I6 Pb2 Zn1 in C2/m | rVV10 | lowest optical phonon at the zone centre (negative if imaginary) -59.57 cm⁻¹
Ca2 Cl5 Rb1 in Immm, under +1.2% shear between [010] and [100] | PET-OMAD-S (machine-learned potential) | lowest optical phonon at the zone centre (negative if imaginary) 40.76 cm⁻¹
Cd1 I6 Sn2 in C2/m, -1% strain applied along the [100] axis | rVV10 | lowest optical phonon at the zone centre (negative if imaginary) 18.47 cm⁻¹
Pb1 Se5 Sn4 in R-3m | PBEsol | lowest optical phonon at the zone centre (negative if imaginary) 36.39 cm⁻¹
Ga9NAs8 in P31m, +2.4% biaxial strain in the (10-10) plane, other dimensions held | PET-MAD-S 1.6+D3(BJ) (machine-learned potential) | lowest optical phonon at the zone centre (negative if imaginary) 60.44 cm⁻¹
Mn4 Nb1 Ti1 in F-43m | r2SCAN (remark: doubtful) | lowest optical phonon at the zone centre (negative if imaginary) 168.3 cm⁻¹
Au1 Li1 Nb1 in Cmme, at 9 GPa | PET-OMat-S (machine-learned potential) | lowest optical phonon at the zone centre (negative if imaginary) 38.92 cm⁻¹
B2 C2 Ca1 in Pnnm | PET-OMAD-S (machine-learned potential) | lowest optical phonon at the zone centre (negative if imaginary) 123.5 cm⁻¹
C1 In1 Zr3 in Pm-3m | PBEsol | lowest optical phonon at the zone centre (negative if imaginary) 132.0 cm⁻¹
infinite-layer CaCuO2, +1.5% strain applied along the [110] axis | r2SCAN | lowest optical phonon at the zone centre (negative if imaginary) 142.9 cm⁻¹
Cl4 Hg1 Ti2 in C2/m, at 1.5 GPa | r2SCAN+D3(BJ) | lowest optical phonon at the zone centre (negative if imaginary) 16.37 cm⁻¹
Mg3Co4Si4 in I-43m | MACE-MPA-0 (machine-learned potential) | lowest optical phonon at the zone centre (negative if imaginary) 70.99 cm⁻¹
lithium oxide (Li2O) in P42/mnm | PBEsol | lowest optical phonon at the zone centre (negative if imaginary) 148.8 cm⁻¹ | mean electronic relative permittivity 3.069 | long-wavelength refractive index (mean over directions) 1.752 | birefringence (extraordinary less ordinary index) -0.143; vs measured: Li2O (Fm-3m): electronic permittivity 2.68 (infrared reflectivity); Li2O (cubic, Fm-3m): refractive index 1.644 (at 589 nm, 298 K)
copper molybdate-III in P-1, ε_biax = -4.5% in the (010) plane, all other strains zero | PET-OMat-S (machine-learned potential) (remark: not the ground state) | lowest optical phonon at the zone centre (negative if imaginary) 102.0 cm⁻¹
Ti2VSi2 in P4/mbm, -1% uniaxial strain along [110] | MACE-MPA-0 (machine-learned potential) | lowest optical phonon at the zone centre (negative if imaginary) 120.5 cm⁻¹
Mg4 S2 Se1 Te1 in Amm2 | PBEsol | lowest optical phonon at the zone centre (negative if imaginary) 45.93 cm⁻¹ | mean electronic relative permittivity 4.771 | long-wavelength refractive index (mean over directions) 2.184
Ca1 Co2 Si2 in I4/mmm, +3% [110] uniaxial strain, lateral dimensions fixed | PBEsol | lowest optical phonon at the zone centre (negative if imaginary) 194.4 cm⁻¹
LaHBrI in R3m, on the lattice of LaFBrI | rVV10 | lowest optical phonon at the zone centre (negative if imaginary) 75.74 cm⁻¹
Al1 Mn3 V2 in Cmmm, -0.8% strain applied along the [100] axis | PBEsol (remark: doubtful) | lowest optical phonon at the zone centre (negative if imaginary) 176.9 cm⁻¹
Au2 Ge1 La1 Si1 in I4mm | r2SCAN | lowest optical phonon at the zone centre (negative if imaginary) 42.44 cm⁻¹
Al1 Ba1 Ga1 Se4 in P4/nbm, under biaxial strain of +1.5% in the (001) plane | optPBE-vdW | lowest optical phonon at the zone centre (negative if imaginary) 31.71 cm⁻¹
wulfenite (PbMoO4) in I41/a, at 9 GPa | PBEsol | lowest optical phonon at the zone centre (negative if imaginary) 58.42 cm⁻¹ | mean lattice thermal conductivity at 300 K 2.430 W/(m K) | lattice thermal conductivity across the c axis at 300 K 2.543 W/(m K) | lattice thermal conductivity along the c axis at 300 K 2.204 W/(m K) | mean lattice thermal conductivity at 300 K with a single isotope of each element 2.436 W/(m K); vs measured: PbMoO4 (I41/a) at ambient pressure: thermal conductivity 1.5 W/(m K) (same along a and c), thermal conductivity 1.5 W/(m K) (along c)
SnCd2SSe2 in P3m1 | PBEsol | lowest optical phonon at the zone centre (negative if imaginary) 60.08 cm⁻¹
YSi2TaO8 in I-4m2 | r2SCAN | lowest optical phonon at the zone centre (negative if imaginary) 122.4 cm⁻¹ | mean electronic relative permittivity 3.872 | long-wavelength refractive index (mean over directions) 1.968 | birefringence (extraordinary less ordinary index) 0.082
Br2 Ga1 I1 in P63/mmc | LDA (remark: doubtful: it relaxed to a cell whose proportions differ from the given one's by over 8%) | lowest optical phonon at the zone centre (negative if imaginary) -25.57 cm⁻¹
scandium monogermanide (ScGe) in Cmcm, under +3% shear between [001] and [100] | HISS | lowest optical phonon at the zone centre (negative if imaginary) 119.0 cm⁻¹
Pb3HgS2Te2 in P3m1 | LDA | lowest optical phonon at the zone centre (negative if imaginary) 17.09 cm⁻¹
F2 Fe2 O1 Pb2 S2 in I4/mmm, using the Ba2Fe2OS2F2 cell parameters | r2SCAN | lowest optical phonon at the zone centre (negative if imaginary) -39.41 cm⁻¹
C1 F1 N2 Y1 in Cmcm | LDA | lowest optical phonon at the zone centre (negative if imaginary) 139.1 cm⁻¹
barium orthosilicate (Ba2SiO4) in Fddd | PBEsol | lowest optical phonon at the zone centre (negative if imaginary) 35.40 cm⁻¹
Cs3RbNa2P2 in P3m1 | PBEsol | lowest optical phonon at the zone centre (negative if imaginary) 30.10 cm⁻¹
Ag2 Be1 Se4 Ti1 in I-4, at 1 GPa | CAM-B3LYP | lowest optical phonon at the zone centre (negative if imaginary) 39.91 cm⁻¹